DFT-PBEsol gives In₃AlN₄ (C2/m) a length of lattice vector a of 10.11 Å, a b of 4.549 Å, a unit-cell parameter c of 9.025 Å, a crystal density of 7.658 g cm⁻³, a mean nearest-neighbour distance of 2.158 Å and a lattice angle β of the conventional cell of 116.8 degrees. DFT (LDA) predicts that GeSi₂N₄ (Cc) ((001) in-plane biaxial strain of -1.5%) (remark: doubtful) has a hole effective mass (harmonic mean over directions) of 1.290 m0. DFT-PBEsol predicts that MnFePtNi (Pmmm) has a mean density of states in a window of roughly ±0.2 eV centred on E_F of 1.092 states/eV per atom, an average v_F of 2.909 10⁵ m/s, a spin polarization around the Fermi energy of -42.68 % and a maximum atom-resolved spin moment of 3.315 μB. optB88-vdW gives NaNb₄O₅F (P4/mmm) ((001) in-plane biaxial strain of +1%) a mean density of states in a window of roughly ±0.4 eV centred on E_F of 0.242 states/eV per atom, an E_strained − E_unstrained of 3.785 meV per atom and a mean biaxial stress (tension positive) of 4.623 GPa. DFT-PBE gives willemite-II Si₃N₄ (I4̄3d) ((111) in-plane biaxial strain of -1%) (remark: without LO-TO splitting) a highest-frequency Γ mode without LO–TO splitting of 927 cm⁻¹. In experiments on unstrained Si3N4 (P63/m), the highest zone-centre phonon is 1047 cm⁻¹ (Raman). DFT-PBEsol predicts that Ni₃Si₅Sb (P3m1) has a V/N of 14.6 Å³ per atom. rigid-ion Morse (force field) gives Li2Sr2Mg2O5 (P-3m1) a C44 of 65.53 GPa. PET-OMat-S (machine-learned potential) predicts that TaNi3 (Fm-3m) (remark: without LO-TO splitting) has a highest-frequency Γ mode without LO–TO splitting of 232 cm⁻¹.